Simulation summary

Co (Im-3m) / DFT (LDA) / density 9.611 g/cm³ / mean distance to the nearest neighbour 2.365 Å / lattice constant a 2.731 Å / mean distance from the Co site to its 8 nearest neighbours 2.365 Å; vs lab value: a = 2.82 Å (bcc); Co (α): density = 8832 kg/m³, or 8.832 g/cm³
CsCl-type HgLi / DFT (PBEsol) / density 10.02 g/cm³ / mean distance to the nearest neighbour 2.817 Å / lattice constant a 3.252 Å / mean distance from the Hg site to its 8 nearest neighbours 2.817 Å; vs lab value: a = 3.29 Å (CsCl type, 298 K)
PtSe$_2$ (P6$_3$/mmc) / PBE+D3(BJ) / density 9.667 g/cm³ / mean distance to the nearest neighbour 2.562 Å / lattice constant a 3.569 Å / lattice constant c 10.99 Å / shortest distance from Pt to another atom 2.562 Å; vs lab value: PtSe2 (P-3m1): density = 9.53 g/cm³
GePb$_3$Se$_4$ (Pm-3m) / DFT (PBEsol) / density 7.840 g/cm³ / mean distance to the nearest neighbour 2.990 Å / lattice constant a 5.981 Å / mean distance from the Pb site to its 6 nearest neighbours 2.990 Å
Bi1 Ga1 H2 Te2 (Pmm2) / DFT (PBEsol) / density 7.088 g/cm³ / mean distance to the nearest neighbour 2.219 Å / lattice constant c 8.004 Å / mean distance from the Bi site to its 2 nearest neighbours 2.005 Å
stannite CdCu$_2$S$_4$Sn / DFT (PBEsol) / density 4.865 g/cm³ / mean distance to the nearest neighbour 2.335 Å / lattice constant a 5.537 Å / lattice constant c 10.83 Å / mean distance from the Cd site to its 4 nearest neighbours 2.528 Å; vs lab value: density = 4.75 g/cm³ (tetragonal), a = 5.59 Å
GeNi (F-43m) / DFT (PBEsol) / density 6.054 g/cm³ / mean distance to the nearest neighbour 2.270 Å / lattice constant a 5.243 Å / shortest distance from Ni to another atom 2.270 Å
cubic LiNbO$_3$ / DFT (r2SCAN) / density 4.040 g/cm³ / mean distance to the nearest neighbour 2.129 Å / lattice constant a 3.931 Å / mean distance from the Li site to its 12 nearest neighbours 2.780 Å; vs lab value: LiNbO3 (trigonal, R3c): density = 4.64 g/cm³ (X-ray density)
CuAu-ordered In$_{0.5}$Ga$_{0.5}$P / DFT (PBE) / density 4.347 g/cm³ / mean distance to the nearest neighbour 2.449 Å / lattice constant a 4.042 Å / lattice constant c 5.763 Å / mean distance from the P site to its 4 nearest neighbours 2.484 Å
InLi$_2$Pt (F-43m) / DFT (PBE) / density 8.269 g/cm³ / mean distance to the nearest neighbour 2.764 Å / lattice constant a 6.383 Å / mean distance from the In site to its 8 nearest neighbours 2.764 Å
NiAs-type STi / DFT (PBE) / density 4.466 g/cm³ / mean distance to the nearest neighbour 2.480 Å / lattice constant a 3.257 Å / lattice constant c 6.468 Å / shortest distance from Ti to another atom 2.480 Å; vs lab value: density = 4.46 g/cm³ (hexagonal, theoretical density), a = 3.3 Å (hP4)
NbW$_3$ (Pm-3m) / DFT (PBE) / density 15.78 g/cm³ / mean distance to the nearest neighbour 2.884 Å / lattice constant a 4.078 Å / mean distance from the Nb site to its 12 nearest neighbours 2.884 Å